rVV10 run on AuFeCr2Te6 (R3) finished: lattice constant a = 6.982 Å, lattice constant c = 18.37 Å
DFT (LDA) run on Mo2Ni3P (P63/mmc), (10-10) surface, 8.1 Å film finished: density of states within about 0.2 eV of the Fermi level = 1.068 states/eV per atom
HSE03 run on ordered Cd0.5Zn0.5S (11-20) surface (R3m), 8.0 Å slab finished: calculated smallest direct gap = 2.800 eV
DFT-PBEsol run on Hf2ZrCN2 (001) surface (I4/mmm), 6.9 Å slab (remark: doubtful: it includes the strain energy of another functional's geometry) finished: surface energy = 1.54 J/m²
MACE-MPA-0 (machine-learned potential) run on Nb4CNS2 (P-3m1) finished: lowest optical phonon at the zone centre (negative if imaginary) = 78.94 cm⁻¹
DFT-PBE run on GaAlPSb (R3m), (11-20) surface, 4.2 Å film finished: surface energy = 0.38 J/m²
HSE06@PBE run on Hf3Ge2SiN8 (C2/m) finished: calculated band gap = 2.33 eV
PET-OMat-S (machine-learned potential) run on Ti4Al2CN (10-10) surface (P-3m1), 5.2 Å slab finished: surface energy = 2.27 J/m²
PBE+D4 run on GaAlNP (11-20) surface (P3m1), 3.5 Å slab finished: electron affinity = 3.21 eV
PBE+D3(BJ) run on ordered Al0.25In0.75P (P-43m) (remark: doubtful: it includes the strain energy of another functional's geometry) finished: energy of mixing from InP and AlP in the F-43m structure = 8.852 meV/atom
DFT-PBEsol run on HfO2, (100) film, about 7 Å thick, with S for the outermost O finished: mean distance to the nearest neighbour = 2.165 Å, height between the outermost atoms = 7.348 Å, distance from a replaced site to the nearest atom of the rest of the film = 2.508 Å
DFT-PBEsol run on VTaO4 (Cmmm) finished: net magnetic moment = 0.33 μB per atom
r²SCAN+D3(BJ) run on Ga2TeSe (P63mc), neutral Cu interstitial, 72-atom cell finished: calculated widest gap near the Fermi level = 0.859 eV, calculated gap between filled and empty levels = 0.000 eV [measured: GaTe0.5Se0.5 (alloy, monoclinic, C2/m): band gap 1.8 eV (nanostructure, photoluminescence)]
DFT-PBE run on Ru2Ni (11-20) surface (P-3m1), 6.6 Å slab finished: density of states within about 0.2 eV of the Fermi level = 1.414 states/eV per atom
PW91 run on ZnSnAsSb (11-20) surface (R3m), 6.4 Å slab (remark: doubtful) finished: density of states within about 0.2 eV of the Fermi level = 0.269 states/eV per atom
DFT (r2SCAN) run on Mg2Cd2CaZnO6 (Cm) (remark: doubtful) finished: hole mass (harmonic mean over directions) = 2.539 m_e
DFT-PBEsol run on ordered TaTe1.25S0.75, two-dimensional crystal (remark: doubtful: the cell and its end members may not have kept one structure) finished: energy of mixing from TaS2 and TaTe2 as such sheets = -21.14 meV/atom
DFT (LDA) run on LiGe (I4_1/amd) finished: density of states within about 0.4 eV of the Fermi level = 0.224 states/eV per atom
DFT (LDA) run on ordered AlP0.5As0.5 (100) surface (P-4m2), 13.9 Å slab finished: electron affinity = 4.66 eV
DFT-PBEsol run on HfSiC2 (11-20) surface (R3m), 4.9 Å slab finished: ionization potential = 3.76 eV
DFT (r2SCAN) run on TaCuAl10 (P-1), neutral C interstitial defect, 36 atoms/cell finished: density of states within about 0.4 eV of the Fermi level = 0.379 states/eV per atom
MACE-MPA-0 (machine-learned potential) run on Cs3AlO3 (P2_1/c) (remark: doubtful: it relaxed to a cell whose proportions differ from the given one's by over 8%) finished: formation energy = -2.00 eV per atom
PBE+D3 run on alpha-Li2O (111) surface, 5.3 Å slab (remark: doubtful: it includes the strain energy of another functional's geometry) finished: surface energy = 1.03 J/m²
DFT-PBEsol run on CsKAg2TiTe4 (Pma2) finished: volume = 33.1 Å³ per atom
MACE-MPA-0 (machine-learned potential) run on Pd finished: Poisson's ratio (Hill average) = 0.352, longitudinal speed of sound in a polycrystal = 4.214 km/s, transverse speed of sound in a polycrystal = 2.016 km/s, elastic Debye temperature = 270.6 K [measured: Poisson's ratio 0.39 (fcc, 298 K, annealed), longitudinal speed of sound 4372 m/s (polycrystal, 293 K), transverse speed of sound 2.005 km/s (cubic, 0 K), Debye temperature 275 K (fcc, calorimetric, approximate)]
DFT-PBE run on CuGaSSe (Cc), Cl substituting for S, under +0.75% of biaxial strain in the (001) plane ({001} on the underlying tetragonal axes), 1 in 8 finished: substitution energy = 1.11 eV
PBE0@PBE run on ordered Sr0.5Ca0.5F2 (R-3m), In substitutional on Ca, -1.5% biaxial strain in the (0001) plane (cubic {111}), 1 in 4 substituted finished: calculated widest gap near the Fermi level = 5.074 eV, calculated gap between filled and empty levels = 1.877 eV, net spin moment of the cell = 0.986 μB, largest spin moment on one atom = 0.340 μB
DFT-PBEsol run on Ag3In4 (Amm2) finished: formation energy = -0.01 eV per atom
vdW-DF-C09 run on TiNb2N3 (Cmcm), (010) surface, 7.6 Å film (remark: doubtful: it includes the strain energy of another functional's geometry) finished: surface energy = 2.79 J/m²
DFT-PBE run on C54 TiSi2 (Fddd), (010) surface, 10.2 Å film finished: work function = 4.62 eV [measured: TiSi2 (Fddd): work function 4.1 eV]
HSE06+D3(BJ) run on pyrargyrite Ag3SbS3, As substitutional on Sb, 1 out of 6 finished: calculated widest gap near the Fermi level = 1.799 eV, calculated gap between filled and empty levels = 1.799 eV [measured: undoped Ag3SbS3 (R3c): band gap 1.91 eV (single crystal, 300 K, optical absorption edge)]
DFT-PBE run on RhPt (R-3m) (remark: doubtful: it includes the strain energy of another functional's geometry) finished: formation energy = 0.02 eV per atom